Computed values

Compound; Space group; System; Functional; Remark; Highest zone-center phonon frequency [cm-1]; experiment
hexagonal cadmium telluride; -; +3% shear strain between [11-20] and [1-100]; LDA; without LO-TO splitting; 159; unstrained CdTe (F-43m): highest zone-centre phonon 141 cm⁻¹ (Raman scattering)
InGa2Sb3; I-4m2; at 2 GPa; r²SCAN; without LO-TO splitting; 224; -
Ni₂BiPO₇; #8; on the lattice of Ni2VPO7; MACE-MPA-0 (machine-learned potential); without LO-TO splitting; 1132; -
Sr4PbS5; I4/mmm; -; PET-MAD-S 1.6 (machine-learned potential); without LO-TO splitting; 264; -
ZnBiI; #63; -; rVV10; without LO-TO splitting; 175; -
TaVRu₂; #123; on the lattice of ZrVRu2; r²SCAN; without LO-TO splitting; 212; -
CoPdCu₂N; #123; -3% biaxial strain in the (001) plane; GGA-PBEsol; without LO-TO splitting; 664; -
Rb₃RhH₆; #225; -; GGA-PBEsol; without LO-TO splitting; 1937; -
ordered Sc₀.₅Al₀.₅N; #115; -1% biaxial strain in the (001) plane; r²SCAN; without LO-TO splitting; 682; -
Cs2LiAlF6; P-3m1; -; r²SCAN; without LO-TO splitting; 685; -
AgGa₅Te₈; #111; -; GGA-PBEsol; without LO-TO splitting; 232; -
LaCoNiAs₂; #119; -3% uniaxial strain along [001]; r²SCAN; "doubtful: it relaxed to a cell whose proportions differ from the given one's by over 8%; without LO-TO splitting"; 248; -
L21 TaCo₂Al; -; -2.25% uniaxial strain along [110]; HSE06; without LO-TO splitting; 340; -
MgSc₂GeO₆; #164; -0.8% biaxial strain in the (0001) plane; rigid-ion Morse (force field); without LO-TO splitting; 930; -
SrTiPt2Sn; I-4m2; -; GGA-PBEsol; without LO-TO splitting; 226; -
SrLaAu₂P₂; #164; -2.4% uniaxial strain along [11-20]; HSE06; without LO-TO splitting; 267; -
Mn2STe; Pmn21; at 1.5 GPa; PET-OMat-S (machine-learned potential); without LO-TO splitting; 291; -
Sr₂SeH₂; #139; +4.5% shear strain between [110] and [001]; LDA; without LO-TO splitting; 953; -
Ti₃HfAl₂C₂; #156; -; HSE06; without LO-TO splitting; 655; -
Cd₂Zn₃S₄Se; #160; -; Stillinger-Weber (force field); without LO-TO splitting; 451; -
Zr₄PtZn; #65; -; PET-OMAD-S (machine-learned potential); without LO-TO splitting; 216; -
In2SnF4; I4/mmm; -; r2SCAN+rVV10; without LO-TO splitting; 335; -
Mo₂SSe₂Te; #6; +2% biaxial strain in the (001) plane, other dimensions held; SevenNet-l3i5+D3(BJ) (machine-learned potential); without LO-TO splitting; 357; -
ScAlTe₃; #11; -; r²SCAN; without LO-TO splitting; 387; -